When Ta2MoCo9 in R3m is calculated with EAM (force field) (remark: without LO-TO splitting), the ω_max(Γ) is 296 cm⁻¹.

When TiHfCN in Pm (+0.8% uniaxial strain along [001]) is calculated with LAK, the DOS near E_F (about ±0.4 eV) is 0.284 states/eV per atom.

We ran DFT (r2SCAN) on InAl3P2As2 in Pmm2 (+1.6% uniaxial strain along [100]) and found that its effective mass of electrons is 0.30 mₑ.

When TiO2 in C2/c is calculated with DFT (PBEsol), the bulk modulus B is 28 GPa. In the lab, TiO2 (P42/mnm) shows a bulk modulus of 213 GPa (Hill average of measured elastic constants).

We ran DFT (PBEsol) on MoB-type WB (+1.6% biaxial strain in the (001) plane) and found that its DOS near E_F (about ±0.2 eV) is 0.306 states/eV per atom, its E(ε) − E(0) is 9.785 meV/atom and its average in-plane stress (σ_xx + σ_yy)/2 (tensile > 0) is 9.674 GPa.

We ran DFT (r2SCAN) on HfSiC2 in P63mc (remark: doubtful: it includes the strain energy of another functional's geometry) and found that its E_f is -0.2 eV per atom.

We ran r2SCAN+rVV10 on Sn5As3 in R3m and found that its calculated bandgap is 0.0 eV.

When Cs2FBr in P4/mmm is calculated with DFT (PBEsol), the E_f is -2.2 eV per atom.

When Fe2Co5Ni in P4/mmm is calculated with PET-OMat-S (machine-learned potential), the E_f is 0.0 eV per atom.

When BAlP2 in P3m1 is calculated with DFT (PBE), the volume is 16 Å3/atom.

We ran SCC-DFTB (tight binding) on open-framework Si (Si24) in Cmcm (-1.5% biaxial strain in the (001) plane) and found that its E(ε) − E(0) is 6.290 meV/atom and its average in-plane stress (σ_xx + σ_yy)/2 (tensile > 0) is -3.109 GPa.

When Ge2VSbTe5 in P3m1 is calculated with r2SCAN+rVV10 (remark: doubtful: it includes the strain energy of another functional's geometry), the E_f is -0.2 eV per atom.

When HfZrN2 in P-6m2 is calculated with DFT (r2SCAN), the DOS near E_F (about ±0.4 eV) is 0.249 states/eV per atom.

We ran DFT (PBEsol) on MgCd3SSe3 in R3m (+5.4% shear strain between [1-100] and [11-20]) and found that its reciprocal of the direction-averaged inverse hole effective mass is 0.264 mₑ, its E(ε) − E(0) is 4.511 meV/atom and its shear stress σ_s is 0.994 GPa.

When WC-type VN in P-6m2 is calculated with DFT (PBEsol) (remark: without LO-TO splitting), the ω_max(Γ) is 609 cm⁻¹.

When NaHgAs3O6 in R3 is calculated with MACE-MPA-0 (machine-learned potential), the minimum optical phonon frequency ω_min at the Γ point (imaginary modes negative) is 37.94 cm⁻¹.

When ThFe2 in Fd-3m (at 12 GPa) is calculated with DFT (r2SCAN), the volume is 16 Å3/atom. In experiments on ThFe2 (I4/mmm) at ambient pressure, the volume is 26.69 Å³/atom (diffraction).

We ran DFT (PBEsol) on WMo2Pt6 in C2/m (-0.8% uniaxial strain along [001]) and found that its lattice constant a is 9.161 Å, its unit cell dimension b is 2.754 Å, its unit cell dimension c is 11.32 Å, its ρ_calc is 19.22 g cm⁻³, its average nearest-neighbor distance ⟨d_NN⟩ is 2.709 Å and its minimum distance from Pt to its nearest neighbors is 2.694 Å.

When ScTiN2 in P-3m1 is calculated with AM05 (remark: doubtful: it includes the strain energy of another functional's geometry), the energy relative to the P3m1 ordering is 12.38 meV/atom.

When Bi2TiCoO6 in Fm-3m is calculated with hybrid DFT (HSE06) (remark: doubtful: the run may have ended in a false, metastable or unconverged electronic or spin state), the calculated bandgap is 0.0 eV.

We ran PBE0 on rock salt CaSe in Fm-3m (+2.4% uniaxial strain along [111]) and found that its calculated direct band gap is 4.764 eV. In experiments on unstrained CaSe (Fm-3m), the smallest direct gap is 4.9 eV.

We ran PET-OMat-S (machine-learned potential) on Ta2VN3 in P-6 and found that its E_f is -1.1 eV per atom.

We ran DFT-LDA on SrTiO3 in R3m (+2.25% biaxial strain in the (11-20) plane, other dimensions held) (remark: doubtful: the cells may differ in a second way, such as a distortion that only some of them made, so their differences needn't come from the stated change) and found that its calculated direct band gap is 2.559 eV. When unstrained SrTiO3 (cubic perovskite, Pm-3m) is measured, the smallest direct gap is 3.77 eV (single crystal, 300 K, spectroscopic ellipsometry).

When Sc3NbN4 in Pm-3m (on the lattice of HfSc3N4) is calculated with DFT (r2SCAN), the DOS near E_F (about ±0.2 eV) is 0.204 states/eV per atom.